Simulation summary

## AlB3N2As2 (R3m)
MACE-MPA-0 (machine-learned potential) results
volume: 11 Å³ per atom

## intermetallic HgZn₂Pb (F4̄3m)
PET-OMat-S (machine-learned potential) results
formation energy: 0.2 eV per atom

## intermetallic PtAu₄ (Im3̄m)
RPBE results
volume: 23 Å³ per atom

## GaAl₂N₂As (P2₁)
DFT-PBE results
volume: 14 Å³ per atom

## mercury zinc selenide HgZnSe₂ (R3m)
DFT-PBE results
volume: 27 Å³ per atom

## magnesium vanadium fluoride Mg₂VF₈ (I4̄2m)
PBE+U results
lattice constant a: 4.733 Å
lattice constant c: 10.49 Å

## K₂As₄S₇ (C2/c)
PET-OMAD-S (machine-learned potential) results
volume: 24 Å³ per atom

## tantalum tungsten sulfide TaWS₄, two-dimensional crystal, under an in-plane biaxial strain of +3%
PET-MAD-S 1.6 (machine-learned potential) results
lowest optical phonon at the zone centre (negative if imaginary): 105.4 cm⁻¹

## orthorhombic SiSe₂
PET-OMat-S+D3(BJ) (machine-learned potential) results
volume: 27 Å³ per atom
lab value: volume 28.28 Å³/atom (diffraction)

## intermetallic MoAl₂ (I4/mmm)
DFT-PBEsol results
lowest optical phonon at the zone centre (negative if imaginary): 246.5 cm⁻¹

## cubic K₂SiF₆ (Fm3̄m)
PBE0@PBE results
calculated smallest direct gap: 10.69 eV
lab value: optical gap 9.6 eV (powder, 7.3 K, exciton peak in synchrotron VUV luminescence excitation spectrum)

## SbI3, sheet, -0.8% biaxial strain in its plane
PET-OMat-S (machine-learned potential) results
energy relative to the unstrained cell: 0.398 meV/atom
mean in-plane stress, positive in tension: -0.127 N/m

## FePt3B2 (Fmm2)
DFT (LDA) results
magnetic moment: 0.4 μB per atom

## TiIr3O8 (P2/m), +1% uniaxial strain along [001]
DFT (LDA) results
longest distance from Ti to its first shell of neighbours: 1.971 Å
mean transverse strain: -0.442 %

## strontium nickel molybdenum sulfide Sr₂NiMoS₆ (Fm3̄m)
DFT-PBEsol results
volume: 20 Å³ per atom

## strontium zirconium lead oxide Sr₂ZrPbO₆ (Fm3̄m)
DFT-PBEsol results
formation energy: -2.5 eV per atom